DFT results

Formula & Symmetry & System & observed & Method & Remark & Volume [Å³/atom] \\
\hline
monoclinic barium titanium trisulfide (BaTiS$_3$) & C2/m & - & BaTiS3 (P63/mmc): volume = 22.92 Å³/atom (diffraction) & r2SCAN+SOC & - & 23.4 \\
orthorhombic Zr$_4$RuCu & Cmmm & - & - & HSE06 & - & 19.1 \\
Cd3IrAu2 & P4/mmm & - & - & PBEsol & doubtful: it relaxed to a cell whose proportions differ from the given one's by over 8% & 17.4 \\
rhombohedral Ag$_2$SnGeBr$_6$ & R3 & - & - & PBEsol & - & 28.8 \\
cubic aluminum orthoniobate (AlNbO$_4$) & F$\bar{4}$3m & - & - & PET-MAD-S 1.6 (machine-learned potential) & - & 23.5 \\
trigonal NaLiMgS$_2$ & P3m1 & - & - & PBEsol & - & 19.3 \\
orthorhombic aluminium tetraoxycarbide (Al$_4$CO$_4$) & Cmc2$_1$ & +0.75% uniaxial strain along [001] & unstrained Al4CO4 (Cmc21): volume = 12.46 Å³/atom (diffraction) & HSE06 & - & 12.4 \\
monoclinic BaCaPd & P2$_1$/m & - & - & r2SCAN & - & 37.7 \\
monoclinic Hf$_2$S$_3$Se & Pm & - & - & r2SCAN+rVV10 & - & 23.1 \\
orthorhombic CoPt$_2$Cu & Pmmm & - & - & LDA & - & 12.8 \\
tetragonal HfZr$_5$Rh$_4$Cu$_2$ & I4mm & - & - & OFR2 & - & 17.2 \\
hexagonal calcium monotelluride (CaTe) & P6$_3$/mmc & +1.5% uniaxial strain along [1-100] & unstrained CaTe (Fm-3m): volume = 31.93 Å³/atom (diffraction) & LDA & - & 30.5 \\
cubic ceric oxide & - & +0.8% uniaxial strain along [110] & unstrained CeO2 (Fm-3m): volume = 13.18 Å³/atom (298 K, diffraction) & PET-OMat-S (machine-learned potential) & - & 13.6 \\
triclinic Mg$_3$BeP$_2$N$_6$ & P1 & - & - & r2SCAN & - & 10.0 \\
trigonal As$_2$GaN$_3$ & P3m1 & - & - & r2SCAN+SOC & - & 16.5 \\
monoclinic Sn$_2$ZrF$_8$ & C2/m & - & - & vdW-DF3-opt1 & - & 16.7 \\
hexagonal Sr$_2$Au$_2$PAs & P$\bar{6}$m2 & - & - & PBEsol & - & 23.3 \\
Pb2Si3Ge3 & Cm & - & - & LDA & - & 24.2 \\
rhombohedral PtNi & R$\bar{3}$m & +0.5% biaxial strain in the (11-20) plane & - & SevenNet-l3i5 (machine-learned potential) & - & 13.6 \\
trigonal RbGeAs & P3m1 & - & - & SCAN+rVV10 & - & 28.6 \\
Ir4GeSi & P4/mmm & - & - & r2SCAN & - & 15.2 \\
tetragonal K$_2$CaCdSb$_2$ & P$\bar{4}$m2 & - & - & r2SCAN & - & 34.8 \\
Ni2PtSe6 & R-3 & - & - & LDA & - & 18.3 \\
trigonal CaMg$_5$As$_4$ & P$\bar{3}$m1 & -4.5% biaxial strain in the (10-10) plane & - & LDA & - & 20.1 \\
NiAs-type chromium monoselenide & - & - & volume = 17.97 Å³/atom (diffraction) & LDA & not the ground state & 15.5 \\
tetragonal Pt$_2$AuMg$_3$ & P4/mmm & at 3 GPa & - & CHGNet 0.3.0 (machine-learned potential) & doubtful: it relaxed to a cell whose proportions differ from the given one's by over 8% & 16.2 \\
tetragonal zirconium diantimonide (ZrSb$_2$) & I4/mcm & - & ZrSb2 (Pnnm): volume = 24.13 Å³/atom (diffraction) & HSE06 & - & 23.9 \\
rhombohedral NaNbN$_2$ & R$\bar{3}$m & - & - & LDA & - & 11.4 \\
HgPb2Sn2Te5 & Imm2 & - & - & PET-OMAD-S (machine-learned potential) & - & 31.1 \\
hexagonal Re$_3$N & P$\bar{6}$m2 & - & - & PET-OMAD-S (machine-learned potential) & - & 12.1 \\
orthorhombic NbWMo$_4$ & Cmm2 & - & - & PBEsol & - & 15.7 \\
orthorhombic BaSi$_6$N$_8$O & Imm2 & at 9 GPa & - & PET-MAD-S 1.6 (machine-learned potential) & - & 11.3 \\